Simulation summary

AgCa2Li (Fm-3m)
functional: PBE
V/N: 27.4 Å³ per atom

MnCuCsF6 (C2/c)
functional: r2SCAN
remark: the magnetic order is undecided
total magnetic moment per atom: 0.00 μB/atom

Li2SrCa2O4 (P63/mmc)
functional: r2SCAN
V/N: 12.6 Å³ per atom

Pt3K4O8 (R-3m)
functional: r2SCAN
formation enthalpy: -0.99 eV per atom

Mn2Fe7Pt3Si8 (P4/mmm)
functional: PBE
formation enthalpy: -0.45 eV per atom

PtKSbTe4 (P2/m), spin-unpolarized
functional: r2SCAN
V/N: 35.1 Å³ per atom

IrMnLiH6 (F-43m)
functional: r2SCAN
V/N: 8.0 Å³ per atom

SrCaSn (P-62m)
functional: r2SCAN
crystal density: 3.88 g cm⁻³
formation energy with respect to competing phases: 31 meV/atom
crystal binding energy relative to isolated atoms: 3.16 eV per atom

AgCsH2 (Fd-3m)
functional: r2SCAN
V/N: 19.6 Å³ per atom

Ag3Ti2Hf2 (I4/mmm), spin-unpolarized
functional: r2SCAN
V/N: 18.4 Å³ per atom

Ni2BaRb2O5 (Cmcm)
functional: r2SCAN+U
V/N: 18.1 Å³ per atom

hcp Hf (P63/mmc), (0001) surface
functional: PBE
E_vac − EF: 4.32 eV
experiment: Hf (P63/mmc): work function = 3.53 eV (thermionic)

HfSrCl6 (Fddd)
functional: PBE
V/N: 34.8 Å³ per atom

IrCo2Y2B6 (Cmmm)
functional: r2SCAN
bulk modulus K: 217 GPa

Be2RbCN3 (Pmma)
functional: r2SCAN+rVV10
shear modulus: 43 GPa
elastic modulus: 110 GPa

BaCO3 (Pmmn)
functional: r2SCAN+rVV10
V/N: 13.0 Å³ per atom
experiment: BaCO3 (Pnma): volume = 15.19 Å³/atom (diffraction)

Nb2W5Co6 (R3m)
functional: r2SCAN
V/N: 13.3 Å³ per atom

SrRh2 (P63/mmc)
functional: r2SCAN
formation enthalpy: -0.27 eV per atom

ordered Rb0.5Na1.5PdC2 (P3m1)
functional: r2SCAN+rVV10
V/N: 20.4 Å³ per atom

Mn5Li6O12 (P-31m)
functional: r2SCAN+U
computed bandgap: 0.51 eV

HgAs2 (I4122)
functional: r2SCAN+rVV10
total magnetic moment per atom: 0.00 μB/atom

InScHo2O6 (C2/m)
functional: optB86b-vdW
remark: 4f moments left out
total magnetic moment per atom: 0.00 μB/atom

Gd4Ba3O9 (R3)
functional: PBE
total magnetic moment per atom: 0.00 μB/atom

CuBr (P6222)
functional: r2SCAN+D4
total magnetic moment per atom: 0.00 μB/atom

LiFeP (P4/nmm)
functional: PBE
largest local moment: 0.34 Bohr magnetons
magnetization: 0.00 T
absolute value of the spin polarization at EF: 0.0 %
E(lowest non-FM order) − E(FM): -1 meV per magnetic atom

ThY2CaTe6 (P2_1/m)
functional: r2SCAN+rVV10
crystal density: 5.61 g cm⁻³
formation energy with respect to competing phases: 34 meV/atom
crystal binding energy relative to isolated atoms: 4.85 eV per atom

TaFeGe (Pnma)
functional: r2SCAN
total magnetic moment per atom: 0.00 μB/atom

Fe2BaCl8 (I-4)
functional: r2SCAN+rVV10
largest local moment: 3.80 Bohr magnetons
magnetization: 0.00 T
E(lowest non-FM order) − E(FM): -4 meV per magnetic atom

BiYSe3 (P2_1/m)
functional: PBE
computed bandgap: 0.77 eV

Na8MnO (P-3m1)
functional: a learned potential, which relaxed it where DFT didn't
MLIP-relaxed volume: 30.55 Å³ per atom
formation energy after relaxation with a machine-learned potential only: -0.354 eV per atom
ML-predicted energy above hull at the ML-relaxed geometry: 76 meV/atom

ThNiAl (P-62m)
functional: r2SCAN
V/N: 19.3 Å³ per atom

Cd3K2CsP3 (P-62m)
functional: HSE06
computed bandgap: 0.87 eV